DFT results

NiYSi (Pnma), compare: structure
functional: PBEsol
volume in PBEsol: 16.52 Å³ per atom
formation energy in PBEsol: -0.877 eV per atom

In2Pt (Fm-3m), compare: mixture
functional: PBEsol
volume in PBEsol: 21.56 Å³ per atom
formation energy in PBEsol: -0.482 eV per atom
measured: volume = 21.37 Å³/atom (diffraction)